3C-SiC (F-43m); DFT-PBEsol; volume per atom 10.3 A^3/atom; vs experiment: volume = 10.35 Å³/atom (diffraction)
WSe2:Nb ([Nb] = 10^17.4 cm⁻³, growth temperature 650 °C, anion share 0.3); HSE06 defect energies in mass action (remark: an upper limit); log10 of the compensating charge concentration in cm⁻³ 12
Ru(0001)-supported Pt layer; RPBE with the computational hydrogen electrode; oxygen reduction overvoltage 0.403 V; overpotential for the hydrogen evolution reaction 0.06 V
hexagonal Er5Pt3 (P6_3/mcm, #193), compare: mixture; RPBE against the same mixture; RPBE energy relative to the mixture of competing phases 26 meV per atom
monoclinic NbIO6 (P2_1/c, #14); r²SCAN+rVV10; net magnetization 0.00 μB/atom
trigonal Na3DyCl6 (P-31c, #163); r²SCAN+rVV10; volume per atom 25.8 A^3/atom; vs experiment: Na3DyCl6 (P21/c): volume = 25.48 Å³/atom (293 K, diffraction)
Li3Te2 (P4/nmm), (001) surface; DFT-r2SCAN; E_surf 0.24 J m-2
tetragonal SnCl2 (P4/nmm, #129); HSE06+D3; net magnetization 0.00 μB/atom